DFT results

Calculations on GaAl3N2P2 (P3m1) (+1.5% biaxial strain in the (11-20) plane) with r2SCAN meta-GGA yield a mean atomic volume of 16 Å3/atom.

Calculations on C4Ge2Hf3Sn3 (Pmm2, no. 25) with BEEF-vdW yield a mean atomic volume of 20 Å3/atom.

With EAM (force field), we obtain for Al2Cu3Ti (P63/mmc, no. 194) (remark: doubtful: it relaxed to a cell whose proportions differ from the given one's by over 8%) a mean atomic volume of 15 Å3/atom.

With DFT (PBEsol), we obtain for CuFSeSr (P4/nmm, no. 129) a mean atomic volume of 18 Å3/atom. Experiment gives it a volume of 18.25 Å³/atom (diffraction).

With GFN1-xTB (tight binding), we obtain for TaW7 (C2/m, no. 12) (+0.8% [100] uniaxial strain) a mean atomic volume of 17 Å3/atom.

With SevenNet-0 (machine-learned potential), we obtain for SrTe3 (P-421m) (at 0.5 GPa) (remark: doubtful) a mean atomic volume of 33 Å3/atom.

With HSE06 hybrid DFT, we obtain for CaCu2O3 (Pmmn) (+3% uniaxial strain along [100]) a mean atomic volume of 12 Å3/atom.

With PET-OMAD-S (machine-learned potential), we obtain for AuLi2 (I41/amd, no. 141) a mean atomic volume of 15 Å3/atom.

With PET-OMAD-S+D3(BJ) (machine-learned potential), we obtain for S (P21/c) (remark: doubtful: it relaxed to a cell whose proportions differ from the given one's by over 8%) a mean atomic volume of 21 Å3/atom. Measurements on it find a volume of 26.50 Å³/atom (diffraction).

With rSCAN, we obtain for Al2Mg6Sr (P4/mmm, no. 123) a mean atomic volume of 24 Å3/atom.

With DFT (PBEsol), we obtain for Ag3AsO4 (R3c, no. 161) a mean atomic volume of 14 Å3/atom. Experiment gives Ag3AsO4 (P-43n) a volume of 14.31 Å³/atom (diffraction).

Calculations on In2N7Sc5 (C2/m, no. 12) (C2/m site ordering, fraction of unlike pairs = 48%) with r2SCAN meta-GGA yield a mean atomic volume of 12 Å3/atom.